P-gold(I) bromide / DFT-PBE / hole effective mass (harmonic mean over directions): 0.688 m_e
V6BiSb (P-6m2), +3% biaxial strain parallel to (11-20) / DFT-PBE / atomic volume: 16.6 Å3/atom
InGaPAs (Pmm2), +0.5% biaxial strain parallel to (100) / DFT-PBE / atomic volume: 25.2 Å3/atom
TaPt2Si3 (Pmc2_1) / DFT-r2SCAN / DOS near EF (about ±0.4 eV): 0.281 states/eV per atom
In5GaP2Sb4 (Cm) / DFT-PBE / enthalpy of formation: -0.13 eV per atom
Ge5SSeTe3 (Cm), uniaxial strain ∥ [010]: +2% / HSEsol / theoretical lowest direct bandgap: 0.915 eV
NiCr2PtO6 (Cmmm) / PBE+U / enthalpy of formation: -1.62 eV per atom
δ-GaSe (P63mc), +1% uniaxial strain along [11-20], other dimensions held / DFT-r2SCAN / hole effective mass (harmonic mean over directions): 0.305 m_e [experiment: GaSe (P63mc): hole mass 2.16 m_e (film, 1 layer, in the basal plane, room-temperature ARPES)]
CoCu (R-3m) / MACE-MPA-0 (machine-learned potential) / bulk modulus B0: 175 GPa
LaLuY2O6 (P3m1), -2.25% biaxial strain parallel to (0001) / rev-vdW-DF2 / theoretical lowest direct bandgap: 4.136 eV
hexagonal lithium peroxide, +0.75% biaxial strain parallel to (0001) / DFT-PBEsol / electron band mass: 0.90 m_e
LuS2 (P4/nmm) / r2SCAN+D4 / DOS near EF (about ±0.2 eV): 0.127 states/eV per atom
Ba2ZrTiO6 (P4/mmm), under 8 GPa / DFT-PBEsol / a-axis length: 4.041 Å / c-axis length: 8.016 Å / D_calc: 6.466 g/cm³ / average nearest-neighbour interatomic distance: 2.143 Å / minimum first-shell coordination distance d_min of Ba: 2.792 Å / maximum first-shell bond length around barium: 2.900 Å
SnPtSe4, two-dimensional structure / DFT-r2SCAN / theoretical band gap Eg: 1.07 eV
ZrTa6C7 (R-3m), under 4 GPa / DFT-PBEsol / a-axis length: 3.147 Å / c-axis length: 54.00 Å / D_calc: 13.56 g/cm³ / average nearest-neighbour interatomic distance: 2.218 Å / minimum first-shell coordination distance d_min of Ta: 2.205 Å / maximum first-shell bond length around tantalum: 2.220 Å
NbCu (P-6m2) / DFT-PBE / atomic volume: 15.4 Å3/atom
Mn4AuZn3 (P4/mmm), uniaxial strain ∥ [100]: +0.5% / DFT-PBEsol / magnetic moment: 1.74 μB per atom
CdZn4S5 (P3m1), -1% biaxial strain parallel to (0001) / DFT-r2SCAN / atomic volume: 20.4 Å3/atom
bismuth ferrite (BiFeO3) (R3c) / HSEsol (remark: not the ground state) / largest atomic spin magnetic moment: 3.998 μB [experiment: ordered moment 3.75 μB (R3c, for Fe)]
CaH4MgO4, two-dimensional structure / DFT-r2SCAN / ionisation energy: 5.02 eV
Ni3Al4 (C2/m), uniaxial strain ∥ [010]: -1% / DFT-PBE / DOS near EF (about ±0.2 eV): 0.492 states/eV per atom
willemite-II silicon nitride (I-43d), -3% biaxial strain parallel to (111) / BLYP / atomic volume: 9.6 Å3/atom [experiment: unstrained Si3N4 (P63/m): volume 10.39 Å³/atom (200 K, diffraction)]
CaCd2ZnO4 (Pm), shear strain of +2.4% between the [010] and [001] directions / HSE06@PBE / theoretical band gap Eg: 2.01 eV
WVS2Se2 (P3m1), +1% biaxial strain parallel to (0001) / PBE+D3(BJ) / atomic volume: 18.5 Å3/atom
SrAl2HfO6 (Imm2) / DFT-PBE / a-axis length: 5.379 Å / lattice parameter b: 7.522 Å / c-axis length: 5.257 Å / D_calc: 6.497 g/cm³ / average nearest-neighbour interatomic distance: 1.973 Å
CaGa2SnO6 (R-3), under 3 GPa / DFT-PBEsol / electron band mass: 0.35 m_e
zinc-blende mercury selenide (F-43m), +3% biaxial strain parallel to (001) / Stillinger-Weber (force field) / atomic volume: 28.8 Å3/atom [experiment: unstrained HgSe (F-43m): volume 27.98 Å³/atom (diffraction)]
zirconium silicate (ZrSiO4) (F-43m) / DFT-PBE / theoretical lowest direct bandgap: 4.936 eV
TaNb2CN2 (Imm2) / PET-OMat-S (machine-learned potential) / atomic volume: 11.2 Å3/atom
Mg3SSe2 (P3m1), uniaxially strained by -1.5% along [11-20], zero transverse strain / PBE0@PBE / theoretical lowest direct bandgap: 4.210 eV
CuAl2-type AgIn2, +1.6% equibiaxial strain in (001), other strain components zero / DFT (LDA) (remark: doubtful: the k-mesh, or the interpolation on it, may be too coarse) / DOS near EF (about ±0.2 eV): 0.398 states/eV per atom / E_strain: 5.639 meV atom⁻¹ / ⟨σ∥⟩ (tension positive): 2.378 GPa
MgCdTe2 (P-4m2) / DFT-PBEsol / enthalpy of formation: -0.60 eV per atom